DFT results

Q: What does r²SCAN give for Sn6CeLa in Fm-3m?
A: The net spin moment is 0.14 Bohr magnetons per atom.

Q: What does r²SCAN give for EuErRuH6 in F-43m (remark: 4f moments left out)?
A: The largest atomic magnetic moment is 6.66 Bohr magnetons, the magnetisation μ_0M is 0.91 T, the Fermi-level spin polarization magnitude is 28 % and the energy gain of the FM state over the most stable alternative spin configuration is 22 meV per magnetic atom.

Q: What does r²SCAN give for an AlGaF6(11-26) slab in R-3?
A: The surface energy is 1.04 J/m2.

Task: estimate the r2SCAN+U result for CaFe2P2O9H in Pbam.
Answer: volume 11.1 Å³/atom
Experiment gives CaFe2P2O9H (Pbam) a volume of 10.98 Å³/atom (diffraction).

Task: estimate the r2SCAN+rVV10 result for RbK2Rh9In3Sn8 in P-6m2.
Answer: net spin moment 0.00 Bohr magnetons per atom

Q: What does HSE06 give for HgAs2O6 in P-31m?
A: The calculated band gap E_g is 2.65 eV.

Q: What does r²SCAN give for Pd3RhSi2 in Pn-3m?
A: The mass density is 8.86 g cm⁻³, the formation energy with respect to competing phases is -5 meV atom⁻¹, the atomisation energy per atom is 5.24 eV atom⁻¹ and the N(E_F) is 0.18 per eV per atom.

Task: estimate the rev-vdW-DF2 result for digallium trisulfide (Ga2S3) in R3m.
Answer: volume 20.3 Å³/atom
In the lab, Ga2S3 (Cc) shows a volume of 21.34 Å³/atom (294 K, diffraction).